| compound | symmetry | case | experiment | method | result |
|---|---|---|---|---|---|
| trigonal Cd$_{2}$I$_{3}$ | P$\bar{3}$m1, #164 | (0001) slab | - | r2SCAN+rVV10 | IP 6.04 eV |
| Ge (germanium) | - | - | - | r2SCAN+rVV10 | magnetic moment 0.00 μB per atom |
| Mg3MoO6 | R3 | - | - | r2SCAN+rVV10 | ΔH$_{f}$ -2.69 eV atom⁻¹ |
| monoclinic Rh$_{2}$SnSbP$_{2}$ | P2$_{1}$, #4 | - | - | the learned potential PET-MAD, at its own relaxed structure and not DFT's | volume V after geometry optimisation with a machine-learned force field 18.61 A^3/atom; formation energy from a machine learning potential at its own optimized geometries -0.589 eV atom⁻¹; MLIP energy above competing phases (MLIP-relaxed structures) 19 meV atom⁻¹ |
| hexagonal CeNiGe | P6$_{3}$/mmc, #194 | NM calculation | CeNiGe (Pnma): volume = 18.83 Å³/atom (diffraction) | r²SCAN | average volume per atom 19.2 A^3/atom |
| BiScO4 | P2/c | - | - | r2SCAN+rVV10 | mass density 7.04 g/cm^3; energy above the lowest-energy combination of other phases 18 meV atom⁻¹; crystal binding energy relative to isolated atoms 5.23 eV atom⁻¹ |
| LiSiBO4 | C2221 | - | - | r²SCAN | mass density 2.78 g/cm^3; crystal binding energy relative to isolated atoms 6.13 eV atom⁻¹ |
| trigonal AsTeI | P3m1, #156 | - | - | vdW-DF3-opt2 | ΔH$_{f}$ -0.13 eV atom⁻¹ |